First-principles data

Within optB88-vdW, rock-salt zirconium(III) nitride is found to have a cell volume per atom of 12.1 Å^3/atom. Measurements on it find a volume of 11.99 Å³/atom (diffraction).